Computed values

Cd1 F1 H1 O1 [Pmn21]
functional: SCAN0
computed direct gap Eg,dir: 4.713 eV

Hg1 Li2 S3 Se1 Si1 [Cm]
functional: GW (G₀W₀@PBE)
computed direct gap Eg,dir: 3.014 eV

Cd2 Cu4 Ge2 S1 Se1 Te6 [Cm], under biaxial strain of +3% in the (001) plane, other dimensions fixed
functional: hybrid DFT (HSE06)
computed direct gap Eg,dir: 0.625 eV
energy difference ΔE with respect to the unstrained lattice: 17.54 meV/atom
mean in-plane normal stress in the tension-positive convention: 3.233 GPa

Y2ScInN4 [I-4m2]
functional: DFT (PBEsol)
computed direct gap Eg,dir: 0.729 eV

C6H6S6 [P21/c], pressure: 6 GPa
functional: DFT (r2SCAN)
computed direct gap Eg,dir: 2.456 eV

S1 Se9 Sn3 Zr2 [P3m1]
functional: HSE06+D3
computed direct gap Eg,dir: 1.626 eV

cadmium metaborate [I4/m], uniaxial strain ε = -3.6% along [001]
functional: hybrid DFT (HSE06)
computed direct gap Eg,dir: 5.130 eV
harmonic mean of the directional hole effective masses: 1.499 m_e
energy difference ΔE with respect to the unstrained lattice: 17.93 meV/atom
uniaxial stress (tension positive): -14.68 GPa

Bi2 Cu1 Na1 O2 S2 [P-4m2]
functional: evGW0@r²SCAN
computed direct gap Eg,dir: 1.558 eV
median of the optical transition energies: 5.356 eV

iodine trifluoride [P-1]
functional: r²SCANh
computed direct gap Eg,dir: 2.969 eV

MgIn2SiN4 [I-42m], +1.6% biaxial strain in the (001) plane
functional: HSE12
computed direct gap Eg,dir: 3.021 eV

hydrogen chloride [Pnma]
functional: HSE06+D3
computed direct gap Eg,dir: 7.321 eV
harmonic mean of the directional hole effective masses: 1.954 m_e

Ga2 Se2 Te1 [I41md], biaxially strained by -0.5% in the (100) plane
functional: MS-PBEl
computed direct gap Eg,dir: 2.024 eV

epsilon-FeSi [P213], at 4 GPa
functional: PBE0
computed direct gap Eg,dir: 1.965 eV
measured: FeSi (cubic FeSi (B20), P213) at ambient pressure: smallest direct gap 0.07 eV (single crystal, 7 K, spectroscopic ellipsometry)

Ge1 Hg3 O4 [P1], biaxially strained by -0.75% in the (100) plane
functional: HSE06+D3(BJ)
computed direct gap Eg,dir: 3.191 eV

Br2 Cs2 F4 Hf1 [C2/m], under biaxial strain of +3% in the (001) plane, other dimensions fixed
functional: hybrid DFT (HSE06)
computed direct gap Eg,dir: 6.208 eV

C6H12N2O4 [P-1]
functional: LC-ωPBE
computed direct gap Eg,dir: 10.59 eV